Computed values

According to PBE, Cs substituting for K in KAlF4 (space group I-4m2) (1 in 8) has a substitution energy of -0.01 eV.
At the LDA level, orthorhombic Mo1 Nb1 Re1 S8 W1 (space group Pmm2) (remark: doubtful: it includes the strain energy of another functional's geometry) shows an energy of formation of -0.98 eV per atom.
At the PBEsol level, the (110) face of coloradoite (mercury telluride) (film thickness 4.7 Å) shows a computed band gap of 1.24 eV. In experiments on bulk HgTe (F-43m), the band gap is 0 eV (a semimetal, at an unstated temperature).
At the PBEsol level, GdFeO3-type SRO(100) (film thickness 11.0 Å) shows a work function of 4.56 eV. In the lab, SrRuO3 (perovskite, Pnma) shows a work function of 5.2 eV.
At the PBEsol level, tetragonal Cu1 Ni1(001) (space group P4/nmm) (film thickness 7.0 Å) shows a surface energy of 1.82 J/m².
According to vdW-DF-cx, rhombohedral Ag1 Al2 Li1 Pd4 (space group R$\bar{3}$m) has a density of states within about 0.4 eV of the Fermi level of 0.366 states/eV per atom.
According to MACE-MPA-0 (machine-learned potential), rock-salt cadmium telluride(110) (space group Fm$\bar{3}$m) (film thickness 6.4 Å) has a surface energy of 0.34 J/m².
According to SCAN, a neutral N interstitial in HfTaN2 (space group P-6m2) (36-atom cell, from the pure elements) (remark: doubtful: it includes the strain energy of another functional's geometry) has a defect formation energy of 3.07 eV.
According to PET-OMAD-S (machine-learned potential), monoclinic Al1 As2 Ga1 In2 Sb2 (space group Cm) has a volume of 28.4 Å³ per atom.
At the LDA level, tetragonal Cl2 Mg1 Na4 Te2(100) (space group I4/mmm) (film thickness 11.8 Å) shows an ionization potential of 4.52 eV.
At the rSCAN level, rhombohedral Al8 As1 P3 Sb4 (space group R3m) shows a hole mass (harmonic mean over directions) of 0.240 m_e.
According to r2SCAN, a neutral Zr vacancy (V$_\text{Zr}$) (14-fold site) in omega-phase zirconium (36-atom supercell, elemental reference states) (remark: doubtful: it includes the strain energy of another functional's geometry) has a defect formation energy of 3.30 eV.